PBE run on YCu2 in P6/mmm, no. 191 finished: atomic volume = 19 Å³/atom [experimental value: YCu2 (Imma): volume = 18.07 Å³/atom (diffraction)]
PBE run on La2MgIr in Fm-3m, no. 225 finished: atomic volume = 26 Å³/atom
r2SCAN run on ordered Ca13Te0.5S13.5 in I4/mmm, no. 139 finished: atomic volume = 23 Å³/atom
r2SCAN run on PON in P212121, no spin finished: atomic volume = 12 Å³/atom